[GW (G₀W₀@PBE)] ordered In0.5Al0.5P (P-4m2), +1.6% uniaxial strain along [110]: calculated energy band gap = 2.2 eV [measured: In0.5Al0.5P (alloy, F-43m): smallest direct gap = 2.61 eV (film, 6e+17 carriers per cm³, p-type cladding layer in laser structure, photoreflectance)]
[PBEsol] alpha-tin (Fd-3m), +1% uniaxial strain along [111]: atomic volume = 35 Å^3/atom [measured: unstrained Sn (Fd-3m): volume = 34.19 Å³/atom (diffraction)]
[PBEsol] Ba3PbSe4 (Pm-3m) (remark: doubtful): hole effective mass (harmonic mean over directions) = 0.215 m₀
[rSCAN] Ga2AlAs3 (I-4m2): hole effective mass (harmonic mean over directions) = 0.167 m₀
[LDA] HgTe (F-43m), at 2 GPa: atomic volume = 32 Å^3/atom [measured: HgTe (F-43m) at ambient pressure: volume = 33.50 Å³/atom (diffraction)]
[rSCAN] zinc-blende ZnS (F-43m), at 5 GPa: hole effective mass (harmonic mean over directions) = 0.399 m₀ [measured: ZnS (zincblende, F-43m) at ambient pressure: hole mass = 0.59 m_e (300 K)]
[r2SCAN] beta-MgPd3 (Pm-3m): atomic volume = 15 Å^3/atom
[r2SCAN] CaSi2 (I41/amd): average DOS within approximately ±0.2 eV of the Fermi level = 0.247 states/eV per atom, direction-averaged ω_p = 4.070 eV, intraband plasma frequency ω_p (E ∥ ab) = 4.473 eV, bare c-axis plasma frequency ω_p,c = 3.108 eV, product of resistivity and electron mean free path, averaged over directions = 22.48 10⁻¹⁶ Ω m², in-plane ρ_0 × λ (⊥ c) = 19.32 10⁻¹⁶ Ω m²
[PET-MAD-S 1.6 (machine-learned potential)] Ca4SO3 (Pm-3m): Debye temperature Θ_D from the average sound velocity = 604.3 K
[BLYP] cubic BAs (F-43m), +1.6% biaxial strain in the (111) plane: atomic volume = 15 Å^3/atom [measured: unstrained BAs (F-43m): volume = 13.63 Å³/atom (diffraction)]
[r2SCAN] TiTaW2 (P4/mmm): E_form = 0.0 eV/atom
[PBEsol] InAlO3 (R3m) (remark: doubtful): hole effective mass (harmonic mean over directions) = 1.460 m₀
[PBEsol] blue gold (AuIn2), at 4 GPa: compression modulus = 94 GPa
[PBEsol] hcp lithium metal, +3% uniaxial strain along [0001], other dimensions held (remark: doubtful: the k-mesh, or the interpolation on it, may be too coarse): strain energy per atom = 1.798 meV atom⁻¹, axial stress under uniaxial loading (tensile positive) = 1.045 GPa
[mBJ] alpha-rhombohedral boron, at 7.5 GPa: calculated minimum direct band gap = 1.809 eV [measured: B (amorphous): smallest direct gap = 2.08 eV (298 K, onset of direct absorption, tentative assignment, 0.37 um film, optical absorption)]
[PET-OMAD-S (machine-learned potential)] AlB2-type yttrium diboride, at 8 GPa: compression modulus = 179 GPa